Compound	Symmetry	System	Method	Zero-frequency IPA refractive index n(0)	Static birefringence Δn (IPA)	measured
rhombohedral MgNi₄O₈	R3̄m	gap: HSE06, wavelength: 589, thickness: 200	r2SCAN+U with independent particles and HSE06's gap, at long wavelengths	2.57	0.438	-
orthorhombic Sr₂PbO₄	Cmce	gap: HSE06, wavelength: 589, thickness: 500	r2SCAN with independent particles and HSE06's gap, at long wavelengths	2.014	0.052	-
hexagonal YGaO3	P63cm	gap: HSE06, wavelength: 589, thickness: 500	r2SCAN with independent particles and HSE06's gap, at long wavelengths	1.91	0.007	-
chalcopyrite AgGaTe₂	-	gap: HSE06, wavelength: 440, thickness: 500	r2SCAN with independent particles and HSE06's gap, at long wavelengths	3.03	0.001	refractive index 3.3 (chalcopyrite), size of the birefringence 0.017 (at 15000 nm)